According to DFT (PBE), Cs2Cu9Te2Se5 (I4mm, No. 107) has a magnetic moment of 0.0 μB per atom.
According to r2SCAN meta-GGA, BaSc2Sn2 (I4/mmm, No. 139) has a formation energy of -0.7 eV per atom.
According to r2SCAN+rVV10, CdAl2SiSe6 (C2, No. 5) has a magnetic moment of 0.0 μB per atom.
At the r2SCAN meta-GGA level, Ni3Ga4 (P4/mmm, No. 123) shows a magnetic moment of 0.0 μB per atom.
According to r2SCAN meta-GGA, TmRhSi3 (I4mm) (remark: 4f moments left out) has a magnetic moment of 0.0 μB per atom.
According to the study of a defect (r2SCAN+rVV10, against HSE06's band edges), interstitial H in Pb2InI5 (I4/mcm) has a defect's formation energy in mid-gap, under the growth that favours it of 1.54 eV and a formation energy of interstitial H⁺ at the valence-band top, from H2 gas of 0.33 eV.
At the r2SCAN meta-GGA level, GdPt2In (P6_3/mmc, No. 194) shows a formation energy of -1.0 eV per atom.
At the HSE06, with the vacuum from r2SCAN+rVV10 level, the (001) surface of BaBiO2I (P4/nmm) shows an ionisation energy by HSE06 of 7.22 eV and an electron affinity by HSE06 of 5.12 eV.
According to r2SCAN+rVV10, LiBaHTe (P3m1, No. 156) has a magnetic moment of 0.0 μB per atom.
According to VASP (mBJ), a 1 µm AlGa3As4 film with a doping density of 1 × 10^15 cm^-3 has a breakdown voltage of 37.5 V, an electrons' ionisation threshold of 2.98 eV, an electrons' drift velocity at breakdown of 0.491 10⁷ cm/s and a field at which holes ionise 10⁴ times per cm of 0.391 MV/cm.
At the r2SCAN+rVV10 level, Ca4Bi2Te (Cc, No. 9) shows a magnetic moment of 0.0 μB per atom.
According to VASP (PBEsol with hybrid band edges), 350 °C-annealed GaSb with an AlSb content of 40% and germanium doping of 10^18.6 cm⁻³ (growth conditions: 450 °C, anion share 0.5, 10^−3 bar hydrogen) has a log10 of the holes per cm³ of 18.57, an acceptor level of 0.0187 eV, a log10 of the compensating charge per cm³ of 17.12 and a supersaturation of -0.174 eV.
According to r2SCAN+rVV10, Ce4H(NH2)3N4 (Pm, No. 6) (no spin) has a formation energy of -1.0 eV per atom.
At the HSE (25% exact exchange, 33% in cubic BN) defect energies in mass action level, BAs grown in a hydrogen ambient (10^−1 bar, 900 °C, anion share 0) with Be at a doping level of 10^18.83 cm⁻³ and given a post-growth anneal at 600 °C (remark: an upper limit) shows a log10 of the compensating charge per cm³ of 12.
At the r2SCAN hyperfine tensors level, the NV⁻ center in diamond with 2.27% ¹³C shows a nuclear memories per centre of 0.904.
According to r2SCAN meta-GGA, Sm2MgSiO6 (R-3, No. 148) has a formation energy of -3.4 eV per atom.
At the HSE06 hybrid DFT level, Li2Ce4N4Se3 (R3m) shows a computed least direct gap of 1.99 eV.
According to r2SCAN meta-GGA, the (10-11) face of hexagonal Mg2Ni (no spin) has a work function of 3.7 eV.
According to an estimate of Eu²⁺'s light (r2SCAN+U ΔSCF and a learned potential's force constants), strontium hydride bromide (P4/nmm, No. 129) has an estimated Stokes shift of Eu²⁺ of 0.80 eV and an estimated width of Eu²⁺'s emission band at 300 K of 386 meV.
According to VASP (PBEsol with hybrid band edges), 10^19.95 cm⁻³ Ga-doped germanium grown at a temperature of 800 °C (remark: in holes, at the solubility limit) has a log10 of the doping limit per cm³ of 20.58.
At the r2SCAN meta-GGA level, MnTh2N3 (Immm, No. 71) shows a largest atomic moment of 2.39 μB, a magnetisation of 0.00 T, a size of the spin polarisation at Fermi level of 0.0 % and a lead of parallel spins over the best other order of -75 meV per magnetic atom.
At the r2SCAN+rVV10 level, La4Sn (I4/m, No. 87) shows a volume of 32 Å³ per atom.
At the r2SCAN meta-GGA level, Ru: the Ru(0001) surface with 3 N and 3 H added, and 1 Ru removed, structure bd7e02 shows an energy from the start of -0.23 eV.
At the r2SCAN meta-GGA level, the (210) surface of TiIrGe (Pnma) shows a work function of 4.6 eV.
According to r2SCAN+rVV10, the (103) face of CaPd2Ge2 (I4/mmm, No. 139) has a work function of 4.1 eV.
According to r2SCAN meta-GGA, YZrNi2 (P21/m) has a formation energy of -0.4 eV per atom.
According to r2SCAN meta-GGA, the hydrogen interstitial in LaThAl3 (Cmcm, No. 63) has a binding energy of one added H atom of 0.99 eV and a volume that one added H atom takes up of 1.3 Å³.
According to r2SCAN meta-GGA, the (001) surface of Sr2ScRh3 (Immm) has a work function of 2.4 eV.
At the DFT (PBE) level, EuGe2-type barium silicide shows a volume of 26 Å³ per atom. In experiments on it, the volume is 25.20 Å³/atom (diffraction).
According to DFT (PBEsol), W3ReGeAs5 (Cm) has a magnetic moment of 0.0 μB per atom.
According to r2SCAN meta-GGA, Sc3FeC4 (Immm, No. 71) (no spin) has a formation energy of -0.5 eV per atom.
At the r2SCAN+rVV10 level, scandium oxide fluoride (Pca2_1, No. 29) shows a volume of 11 Å³ per atom. As measured, ScOF (P21/c) has a volume of 11.46 Å³/atom (diffraction).